AgBiS2 (R-3m) | revPBE | V/N 23.5 Å³/atom; vs experiment: AgBiS2 (P-3m1): volume 22.79 Å³/atom (diffraction)
NiCu₂ (Fm-3m) | HSEsol | calculated E_g 0.00 eV
GeSn₅O₆ (Cm) | LAK (remark: doubtful: it includes the strain energy of another functional's geometry) | E_form -1.39 eV/atom
Ru₅Rh (P-3m1), ε_biax = +2.4% in the (0001) plane | r²SCAN+rVV10 | density of states within about 0.4 eV of the Fermi energy 0.889 states/eV per atom | energy difference ΔE with respect to the unstrained lattice 29.84 meV/atom | mean in-plane stress (negative in compression) 14.08 GPa
InAlSb2 (R3m), -1% uniaxial strain along [0001] | SevenNet-0+D3(BJ) (machine-learned potential) (remark: without LO-TO splitting) | maximum zone-center phonon frequency (no LO-TO splitting) 291 cm-1
MnCoAl2 (P4/mmm), +2.4% biaxial strain in the (110) plane | PBEsol | net spin moment 0.40 μ_B/atom
B2 TaRu (Pm-3m) | PBE | V/N 16.0 Å³/atom; vs experiment: volume 16.19 Å³/atom (diffraction)
wurtzite zinc sulfide, from an initial WZ structure | rev-vdW-DF2 (remark: doubtful: it includes the strain energy of another functional's geometry) | energy relative to the P63mc (form 1) phase 3.63 meV/atom
Mg₅In (P-62m), +0.75% uniaxial strain parallel to [0001] | PBE | calculated E_g 0.00 eV
InGaAlSb3 (Imm2) | PBEsol | V/N 30.8 Å³/atom
Zn₂GeGa₅ (P3m1) | PBEsol | V/N 19.9 Å³/atom
Zr₂Ti₂VN₅ (R-3m) | PBEsol | a-axis lattice constant 3.062 Å | lattice parameter c 37.42 Å | ρ 6.545 g/cm³ | nearest-neighbor distance averaged over all atoms 2.148 Å | shortest V–neighbor distance in the first coordination shell 2.097 Å | longest V bond length in the first coordination shell 2.097 Å
Na₃Cl₂I (P-6m2) | LDA | lowest q = 0 optical phonon frequency ν_opt (minus sign if imaginary) 59.42 cm-1 | average high-frequency dielectric constant 3.051
rutile-type calcium bromide (P4₂/mnm) | rSCAN | m_e* 0.73 m₀
PdNi (P-3m1), ε_biax = -1% in the (0001) plane | revPBE | net spin moment 0.49 μ_B/atom
BaS (P63/mmc), started as wurtzite | GW (G0W0@LDA) | calculated minimum direct band gap 3.993 eV; vs experiment: BaS (phase not stated): smallest direct gap 3.94 eV (2 K, at X)
Sc4In3GaN8 (Pm) | MACE-MPA-0 (machine-learned potential) | lowest q = 0 optical phonon frequency ν_opt (minus sign if imaginary) 58.84 cm-1
Hf₂Zr₂NbN₅ (R3m), ε_biax = -1.5% in the (0001) plane | PBE | a-axis lattice constant 3.169 Å | lattice parameter c 39.73 Å | ρ 10.13 g/cm³ | nearest-neighbor distance averaged over all atoms 2.244 Å | shortest N–neighbor distance in the first coordination shell 2.217 Å | longest N bond length in the first coordination shell 2.299 Å
CsLi3S2 (P-3m1), +1% biaxial strain in the (0001) plane | PW91 | m_e* 0.44 m₀
MgBe₂P₂ (P-3m1) | LDA | a-axis lattice constant 3.601 Å | lattice parameter c 6.130 Å | ρ 2.516 g/cm³ | nearest-neighbor distance averaged over all atoms 2.274 Å; vs experiment: a = 3.65, c = 6.222 Å (Guinier X-ray powder diffraction)
PMnO3 (P4mm) | rev-vdW-DF2 (remark: not the ground state) | ρ 3.829 g/cm³ | nearest-neighbor distance averaged over all atoms 1.842 Å | a-axis lattice constant 3.378 Å | lattice parameter c 5.090 Å | ⟨d_NN⟩ (P site, 4-fold coordination) 1.923 Å
B2 RhMg | PBE | mean Fermi velocity ⟨v_F⟩ 6.058 10⁵ m/s
GePbCSn (P3m1) | PBE | V/N 23.6 Å³/atom
Al8AsPSb6 (Amm2), +1.8% shear strain between [001] and [100] | HSE06 | calculated minimum direct band gap 1.409 eV